Computed values

NbMo3C2N2 in P3m1, +1.6% uniaxial strain along [11-20] | DFT (PBEsol) | lattice constant a 2.893 Å | lattice constant c 11.33 Å | density 8.669 g/cm³ | mean distance to the nearest neighbour 2.168 Å | shortest distance from C to its first shell of neighbours 2.145 Å | longest distance from C to its first shell of neighbours 2.242 Å
GaSb3SeTe5 in Imm2, uniaxially strained by +2% along [010] | DFT (PBEsol) | lattice constant a 4.241 Å | lattice constant b 6.250 Å | lattice constant c 21.94 Å | density 6.578 g/cm³ | mean distance to the nearest neighbour 2.990 Å | shortest distance from Ga to its first shell of neighbours 2.940 Å
PrMn4Fe3O12 in Im-3 | PBE+U | lattice constant a 7.534 Å
HfZrTi2Ge4Si4 in C2, +2.4% uniaxial strain along [100] | DFT (PBEsol) | lattice constant a 9.052 Å | lattice constant b 8.541 Å | lattice constant c 4.973 Å | density 6.636 g/cm³ | mean distance to the nearest neighbour 2.665 Å | shortest distance from Hf to its first shell of neighbours 2.683 Å
Ti2NbVO8 in Cmm2 | DFT (PBE) | lattice constant a 6.588 Å | lattice constant b 6.643 Å | lattice constant c 5.989 Å | density 4.657 g/cm³ | mean distance to the nearest neighbour 1.950 Å | shortest distance from O to its first shell of neighbours 1.929 Å
GeSi9 in R3m, uniaxially strained by +1.6% along [0001] | DFT (PBEsol) | lattice constant a 3.848 Å | lattice constant c 47.98 Å | density 2.634 g/cm³ | mean distance to the nearest neighbour 2.365 Å | shortest distance from Ge to its first shell of neighbours 2.380 Å | longest distance from Ge to its first shell of neighbours 2.423 Å
InGa in Pm-3m | DFT (PBEsol) | lattice constant a 3.529 Å | density 6.974 g/cm³ | mean distance to the nearest neighbour 3.056 Å | shortest distance from Ga to another atom 3.056 Å
C15 ScAl2 in Fd-3m, under 2.5 GPa pressure | DFT (PBEsol) | lattice constant a 7.466 Å | density 3.157 g/cm³ | mean distance to the nearest neighbour 2.792 Å | shortest distance from Sc to its first shell of neighbours 3.095 Å | longest distance from Sc to its first shell of neighbours 3.233 Å | change in volume -2.535 %; vs experiment: ScAl2 (Fd-3m) at ambient pressure: a = 7.58 Å (powder XRD), density = 3.017 g/cm³ (X-ray density)